Calculations on MnFePtNi in Cmmm (at 1.5 GPa) with LDA (remark: doubtful) yield a magnetic moment per atom of 0.81 μB per atom.

Calculations on rhombohedral InLiSe2 in R-3m with PBEsol yield a V/N of 21.1 Å³ per atom.

Calculations on tetragonal La2MgO4 in I4/mmm ((001) in-plane biaxial strain of +1.6%) with LDA (VWN) (remark: doubtful) yield a hole conductivity effective mass (directional harmonic mean) of 2.319 m_e.

With GW (G0W0 from LDA), we obtain for orthorhombic GeSnO4 in Cmmm a theoretical minimum vertical band gap of 2.447 eV.

With PBEsol, we obtain for cubic ReW3 in Pm-3n ((001) in-plane biaxial strain of -4.5%, no out-of-plane cell relaxation) a density of states N(E) averaged over approximately EF ± 0.2 eV of 0.704 states/eV per atom, a strain-induced change in total energy of 186.1 meV per atom and an average in-plane stress (tensile positive) of -47.77 GPa.

With PET-OMat-S (machine-learned potential), we obtain for monoclinic Si2CGe in Pm (under uniaxial strain of +0.8% in the [001] direction) a strain-induced change in total energy of 0.469 meV per atom and an applied uniaxial stress (σ > 0 for tension) of 1.224 GPa.

With r2SCAN+D3(BJ)-ATM+SOC, we obtain for rhombohedral ZrLi2TeO6 in R3 (remark: doubtful) a hole conductivity effective mass (directional harmonic mean) of 2.474 m_e.

Calculations on zinc blende ZnSe in F-43m ((001) in-plane biaxial strain of -3%) with PBE (remark: without LO-TO splitting) yield a highest Γ-point phonon frequency of 207 cm-1. Experiment gives unstrained ZnSe (zinc blende, F-43m) a highest zone-centre phonon of 205 cm⁻¹ (powder, 300 K, Raman scattering).